DFT results

Formula, Symmetry, Case, Functional, Remark, Result, experiment
monoclinic LaTaO4, P21/c, -, r²SCAN, -, total (electronic + ionic) dielectric constant 63.8, "static permittivity = 21.2 (monoclinic P21/c, ceramic, 300 K, infrared reflectivity fit)"
ThNi2Ir3 (11-21) surface, No. 191, treated as non-magnetic, r²SCAN, -, vacuum work function 4.49 eV, -
NaLi3CdGe2TeSe6, No. 9, -, HSE06, -, computed bandgap energy 2.72 eV, -
NbIr, No. 123, -, r²SCAN, -, theoretical density 14.95 g cm⁻³; signed distance to the hull of all other phases (positive above) -1 meV atom⁻¹; energy of cohesion 7.37 eV atom⁻¹; total density of states (TDOS) at EF 0.75 per eV per atom, density = 15.2 g/cm³ (L1_0)
Li6TlSn8Br24, No. 5, -, HSEsol, -, V/N 31.7 Å³ per atom, -
AgBe2AlTe4, No. 31, carriers: holes, "HSE06 with spin-orbit coupling where it matters, averaged at 300 K, over all directions", -, avg. mh* at the HSE06 level 0.46 m_0, -
chalcopyrite CuGaSe2, I-42d, -, r²SCAN, -, computed bandgap energy 0.54 eV, "band gap = 1.7 eV (chalcopyrite, 298 K)"
WRe2Fe2CoP3, No. 62, -, r²SCAN, -, bulk modulus B0 303 GPa, -
BaLa6ThAs7O, No. 123, -, r2SCAN+rVV10, -, enthalpy of formation -1.87 eV atom⁻¹, -
ordered Rb0.25K0.75Te, No. 25, -, r2SCAN+rVV10, -, computed bandgap energy 0.60 eV, -
Lu6Os6Ga16Si, No. 160, -, r²SCAN, -, G 69 GPa; Young modulus 174 GPa, -
Sr2ZrGeO6, No. 87, -, SCAN, -, computed minimum direct band gap 4.87 eV, -
Mg4Sb2O9, P-3c1, -, HSE06, -, computed bandgap energy 4.82 eV, -
MnCo5Pt4 (001) surface, No. 63, -, r²SCAN, -, surface energy γ 1.78 J/m2, -
Ba3Ta3O10, No. 63, -, r²SCAN, -, V/N 14.6 Å³ per atom, -
TiTa2C2, R-3m, -, r²SCAN, -, V/N 12.4 Å³ per atom, -
LuBiAsCl3, P-3, interstitial H, a hydrogen-like model (on r2SCAN+rVV10's band mass), a hydrogen-like estimate, "acceptor transition level relative to the valence band maximum 0.13 eV; min(ET − EV, EC − ET) for the deepest defect level 0.13 eV", -
ZnSn2Sb, No. 122, -, r2SCAN+rVV10, -, enthalpy of formation 0.13 eV atom⁻¹, -
CsAgHfSe2S, No. 62, -, r2SCAN+rVV10, -, theoretical density 6.25 g cm⁻³; signed distance to the hull of all other phases (positive above) -21 meV atom⁻¹; energy of cohesion 4.52 eV atom⁻¹, -
orthorhombic Ag2CrO4, -, -, HSE06, -, enthalpy of formation -0.90 eV atom⁻¹, formation enthalpy = -731.74 kJ/mol (298 K)
CsRuPtGe2, No. 119, -, revTPSS, -, net magnetization 0.00 μB/atom, -
FeNiB, C2, -, r²SCAN, -, enthalpy of formation -0.22 eV atom⁻¹, -
ScHf8N11, No. 8, He(i), r²SCAN, -, binding energy of a single interstitial He atom -1.97 eV; relaxation volume of one He interstitial 7.9 Å³; Δμ_tot of the cell upon incorporation of a single He atom 0.00 μ_B, -
Co3IrPd4, No. 164, -, r²SCAN, -, enthalpy of formation 0.02 eV atom⁻¹, -
CsRbSe2, P-62m, (11-20) surface, r2SCAN+rVV10, about 0.9 eV more on a face of like energy, semilocal IP 2.92 eV; semilocal electron affinity χ = E_vac − EC 1.59 eV, -
Na2GeO3 (10-10) surface, No. 144, -, GGA-PBEsol, -, surface energy γ 0.54 J/m2, -
CaCu5-type ThFe5, -, -, r²SCAN, -, net magnetization 1.93 μB/atom, -
ThMgAl48Si10, No. 83, -, r²SCAN, -, net magnetization 0.00 μB/atom, -
Li5Be2Mo8Si12B2N32, No. 12, -, r2SCAN+rVV10, -, enthalpy of formation -1.12 eV atom⁻¹, -
RbCuZrS3, No. 11, -, r²SCAN, -, E_form of the lowest-energy stoichiometric antisite pair 2.01 eV, -
TiV2O4(OH)2, No. 62, -, r2SCAN+U, -, net magnetization 0.00 μB/atom, -
Pb2Sb3O9Br (0001) surface, No. 147, -, "DD-RSH-CAM, as a correction to r2SCAN+rVV10", -, DD-RSH-CAM ionization potential 8.16 eV; E_vac − E_CBM (DD-RSH-CAM) 4.30 eV, -